{"compound": "GaInSSe", "space_group": "R3m, no. 160", "method": "DFT (LDA)", "theoretical largest eigenvalue gap in the neighborhood of the Fermi level [eV]": 0.533, "theoretical E_LUMO − E_HOMO [eV]": 0.533}
{"compound": "Pb3SSe2", "space_group": "I4/mmm, no. 139", "method": "vdW-DF-C09", "theoretical largest eigenvalue gap in the neighborhood of the Fermi level [eV]": 0.407, "theoretical E_LUMO − E_HOMO [eV]": 0.407}
{"compound": "Li3Bi", "space_group": "P63/mmc", "system": "Sb substituting for Bi, 1 in 6", "method": "GLLB-SC", "theoretical largest eigenvalue gap in the neighborhood of the Fermi level [eV]": 1.199, "theoretical E_LUMO − E_HOMO [eV]": 1.199, "experiment": "undoped Li3Bi (Fm-3m): band gap 0.7 eV (thermal gap)"}
{"compound": "MgNiO2", "space_group": "R-3m", "system": "neutral Ni vacancy, 28-atom cell", "method": "DFT-PBE", "remark": "doubtful", "theoretical largest eigenvalue gap in the neighborhood of the Fermi level [eV]": 0.846}
{"compound": "TiZrN2I2", "space_group": "Pmm2, no. 25", "system": "Se on the I site (SeI) (3-fold site), 1 of 8 replaced", "method": "DFT (LDA)", "theoretical largest eigenvalue gap in the neighborhood of the Fermi level [eV]": 0.329, "theoretical E_LUMO − E_HOMO [eV]": 0.000}
{"compound": "SiC3", "space_group": "R3m, no. 160", "system": "N on the C site (NC) (next to 3 C and 1 Si), in-plane biaxial strain of -0.75%, (0001) orientation (pseudocubic {111}), 1-in-21 substitution", "method": "DFT-HSE06", "remark": "doubtful", "theoretical largest eigenvalue gap in the neighborhood of the Fermi level [eV]": 1.184}
{"compound": "GeSi3O8", "space_group": "Immm, no. 71", "system": "Fe on the Si site (FeSi) (site 2 of 2), 1 of 9 replaced", "method": "HSEsol", "theoretical largest eigenvalue gap in the neighborhood of the Fermi level [eV]": 1.751, "theoretical E_LUMO − E_HOMO [eV]": 1.751, "net spin magnetisation per cell [μ_B]": 2, "maximum site-projected spin moment [μ_B]": 1.720}
{"compound": "Sr3CaHF7", "space_group": "Amm2", "system": "neutral Ca interstitial, 24-atom cell", "method": "DFT-r2SCAN", "theoretical largest eigenvalue gap in the neighborhood of the Fermi level [eV]": 4.683, "theoretical E_LUMO − E_HOMO [eV]": 0.565}
{"compound": "AlGaMgO4", "space_group": "R3m", "system": "neutral Al-on-Ga antisite, 28-atom cell", "method": "DFT-r2SCAN", "theoretical largest eigenvalue gap in the neighborhood of the Fermi level [eV]": 3.546, "theoretical E_LUMO − E_HOMO [eV]": 3.546}
{"compound": "Hf2SSe3", "space_group": "P3m1, no. 156", "system": "neutral native S interstitial (S_i), -2% biaxial strain in the (0001) plane, 24-atom supercell", "method": "MS2", "theoretical largest eigenvalue gap in the neighborhood of the Fermi level [eV]": 0.240, "theoretical E_LUMO − E_HOMO [eV]": 0.240, "experiment": "undoped Hf2SSe3 (alloy, P-3m1): band gap 1.35 eV (300 K, optical absorption edge)"}
{"compound": "AlBa3As3", "space_group": "Cmce, no. 64", "system": "neutral Li at an interstitial site (Li_i), supercell of 28 atoms", "method": "RPBE", "theoretical largest eigenvalue gap in the neighborhood of the Fermi level [eV]": 0.744, "theoretical E_LUMO − E_HOMO [eV]": 0.000}
{"compound": "potassium niobium oxide", "space_group": "P4mm, no. 99", "system": "with +2.25% equibiaxial strain applied parallel to (001)", "method": "mBJ", "theoretical largest eigenvalue gap in the neighborhood of the Fermi level [eV]": 2.294, "theoretical E_LUMO − E_HOMO [eV]": 2.294}
{"compound": "cadmium(II) oxide", "space_group": "F-43m, no. 216", "system": "neutral Cd monovacancy (VCd), supercell of 32 atoms", "method": "r²SCANh", "theoretical largest eigenvalue gap in the neighborhood of the Fermi level [eV]": 0.422, "theoretical E_LUMO − E_HOMO [eV]": 0.000, "net spin magnetisation per cell [μ_B]": 2, "maximum site-projected spin moment [μ_B]": 0.348, "experiment": "CdO (Fm-3m): optical gap 2.3 eV (undoped)"}
{"compound": "InAlO3", "space_group": "R3m", "system": "N substituting for O (site 1 of 3), 4.76% N", "method": "PBE+D3(BJ)", "theoretical largest eigenvalue gap in the neighborhood of the Fermi level [eV]": 1.740, "theoretical E_LUMO − E_HOMO [eV]": 0.000}
{"compound": "SnSi7C8", "space_group": "Pm, no. 6", "method": "DFT-r2SCAN", "theoretical largest eigenvalue gap in the neighborhood of the Fermi level [eV]": 1.842, "theoretical E_LUMO − E_HOMO [eV]": 1.842}
{"compound": "alpha-quartz germanium oxide", "space_group": "P3_221, no. 154", "system": "neutral H at an interstitial site (H_i), supercell of 27 atoms", "method": "DFT-r2SCAN", "theoretical largest eigenvalue gap in the neighborhood of the Fermi level [eV]": 3.441, "theoretical E_LUMO − E_HOMO [eV]": 0.000, "experiment": "undoped GeO2 (hexagonal, quartz type, P3121): band gap 6.6 eV"}
{"compound": "In5PAs4", "space_group": "Cm, no. 8", "system": "Zn on the In site (ZnIn) (site 1 of 5), x_Zn = 20%", "method": "DFT-r2SCAN", "theoretical largest eigenvalue gap in the neighborhood of the Fermi level [eV]": 0.542, "theoretical E_LUMO − E_HOMO [eV]": 0.000}
{"compound": "W2Se3Te", "space_group": "Pmn21", "method": "DFT-PBE", "theoretical largest eigenvalue gap in the neighborhood of the Fermi level [eV]": 0.828, "theoretical E_LUMO − E_HOMO [eV]": 0.828}
{"compound": "TiHfS4", "space_group": "P3m1, no. 156", "method": "PBE0", "theoretical largest eigenvalue gap in the neighborhood of the Fermi level [eV]": 1.806, "theoretical E_LUMO − E_HOMO [eV]": 1.806}
{"compound": "VTi2HfO8", "space_group": "Pm, no. 6", "system": "neutral O monovacancy (v_O) (site 8 of 8), supercell of 24 atoms", "method": "SCAN", "theoretical largest eigenvalue gap in the neighborhood of the Fermi level [eV]": 2.216, "theoretical E_LUMO − E_HOMO [eV]": 0.621}
{"compound": "potassium metaantimonate", "space_group": "R-3, no. 148", "system": "Pb on the K site (PbK), 1 of 8 replaced", "method": "DFT-PBEsol", "theoretical largest eigenvalue gap in the neighborhood of the Fermi level [eV]": 2.626, "theoretical E_LUMO − E_HOMO [eV]": 0.000}
{"compound": "Al3P2As", "space_group": "P3m1, no. 156", "system": "neutral P monovacancy (VP) (site 1 of 2), supercell of 24 atoms", "method": "DFT-PBEsol", "remark": "doubtful: the moment doesn't fit the electron count, so bands are partly filled on this k-mesh", "theoretical largest eigenvalue gap in the neighborhood of the Fermi level [eV]": 0.226, "theoretical E_LUMO − E_HOMO [eV]": 0.000}
{"compound": "Al4GaAs5", "space_group": "Cm, no. 8", "system": "Pb on the Al site (PbAl) (site 4 of 4), 1 of 20 replaced", "method": "DFT-PBEsol", "theoretical largest eigenvalue gap in the neighborhood of the Fermi level [eV]": 0.984, "theoretical E_LUMO − E_HOMO [eV]": 0.000}
{"compound": "SnHfSe4", "space_group": "P-3m1, no. 164", "system": "Te on the Se site (TeSe) (next to 3 Hf), 1 of 16 replaced", "method": "DFT-HSE06", "theoretical largest eigenvalue gap in the neighborhood of the Fermi level [eV]": 0.804, "theoretical E_LUMO − E_HOMO [eV]": 0.804}
{"compound": "ZnCdS2", "space_group": "P-4m2, no. 115", "system": "neutral antisite Cd on the Zn sublattice (CdZn), supercell of 32 atoms", "method": "HSE06@PBE", "theoretical largest eigenvalue gap in the neighborhood of the Fermi level [eV]": 2.412, "theoretical E_LUMO − E_HOMO [eV]": 2.412}
{"compound": "silicon dioxide", "space_group": "P1, no. 1", "system": "neutral O monovacancy (VO) (site 4 of 8), supercell of 24 atoms", "method": "DFT-HSE06", "theoretical largest eigenvalue gap in the neighborhood of the Fermi level [eV]": 6.293, "theoretical E_LUMO − E_HOMO [eV]": 6.293, "experiment": "undoped SiO2 (phase not stated): band gap 9.0 eV (indirect)"}
{"compound": "Sn2GeSiO8", "space_group": "P2/m, no. 10", "system": "neutral antisite Si on the Ge sublattice (SiGe), supercell of 48 atoms", "method": "HSEsol", "theoretical largest eigenvalue gap in the neighborhood of the Fermi level [eV]": 3.281, "theoretical E_LUMO − E_HOMO [eV]": 3.281}
{"compound": "AlGa3O6", "space_group": "R3, no. 146", "system": "neutral native O interstitial (O_i), supercell of 40 atoms", "method": "GLLB-SC", "theoretical largest eigenvalue gap in the neighborhood of the Fermi level [eV]": 5.115, "theoretical E_LUMO − E_HOMO [eV]": 5.115, "experiment": "Al0.5Ga1.5O3 (alloy, monoclinic beta, C2/m): band gap 5.15 eV (film, XPS energy loss onset)"}
{"compound": "beta-silicon nitride", "method": "PBE0@PBE", "theoretical largest eigenvalue gap in the neighborhood of the Fermi level [eV]": 6.421, "theoretical E_LUMO − E_HOMO [eV]": 6.421, "experiment": "Si3N4 (amorphous): band gap 5.0 eV (approximate value)"}
{"compound": "gamma-tin(II) fluoride", "space_group": "P4_12_12, no. 92", "system": "In on the Sn site (InSn), x_In = 25%", "method": "PBE0@PBE", "remark": "doubtful", "theoretical largest eigenvalue gap in the neighborhood of the Fermi level [eV]": 2.003}
{"compound": "rocksalt sodium fluoride", "space_group": "Fm-3m, no. 225", "system": "Ag on the Na site (AgNa), 1 of 16 replaced", "method": "HSE06@PBE", "theoretical largest eigenvalue gap in the neighborhood of the Fermi level [eV]": 5.290, "theoretical E_LUMO − E_HOMO [eV]": 5.290, "experiment": "undoped NaF (Fm-3m): optical gap 10.71 eV"}
{"compound": "ZrHfSSe3", "space_group": "P3m1, no. 156", "method": "PBE+D3(BJ)", "theoretical largest eigenvalue gap in the neighborhood of the Fermi level [eV]": 0.229, "theoretical E_LUMO − E_HOMO [eV]": 0.229}